{"compound": "indium aluminum nitride InAlN2", "space_group": "Pm, No. 6", "system": "phosphorus dopant on a nitrogen site (site 3 of 8), 1 of 16 replaced", "method": "DD-PBE0", "calculated max. energy gap near EF [eV]": 2.143, "calculated HOMO-LUMO gap [eV]": 2.143, "experiment": "Al0.5In0.5N (alloy, wurtzite, P63mc): optical gap 2.56 eV (film, sputtered on sapphire, degenerate n-type 10^20-10^21 cm-3, Burstein-Moss shifted)"}
{"compound": "chalcopyrite AlCuSe2", "space_group": "I-42d, No. 122", "method": "r2SCAN", "formation enthalpy [eV atom⁻¹]": -0.76}
{"compound": "Al3Sr3Ge2SbO14", "space_group": "P321, No. 150", "system": "scandium dopant on a strontium site, 1 of 6 replaced", "method": "optB88-vdW", "remark": "doubtful: it includes the strain energy of another functional's geometry", "energy of substitution [eV]": 1.02}
{"compound": "intermetallic LaYNiCu", "space_group": "F-43m, No. 216", "system": "(110) slab, film thickness 9.8 Å", "method": "HSE06", "calculated band gap [eV]": 0.00}
{"compound": "barium yttrium boride BaYB12", "space_group": "Fm-3m, No. 225", "system": "neutral boron vacancy defect, 56-site supercell, all Δμ = 0 relative to the elemental phases", "method": "PBEsol", "defect formation energy [eV]": 3.91}
{"compound": "intermetallic Ti5NbCo4", "space_group": "P4/mmm, No. 123", "system": "(110) slab, film thickness 6.3 Å", "method": "r2SCAN", "remark": "doubtful", "work function [eV]": 4.16}
{"compound": "GeTe2", "space_group": "C2/c", "system": "(001) surface, 17.2 Å film", "method": "r2SCAN", "ionization potential (IP) [eV]": 5.48}
{"compound": "Fe", "space_group": "Fm-3m, No. 225", "system": "(001) slab, film thickness 6.8 Å", "method": "PBEsol", "calculated band gap [eV]": 0.00, "experiment": "bulk Fe (Im-3m): band gap 0 eV (a metal, no gap)"}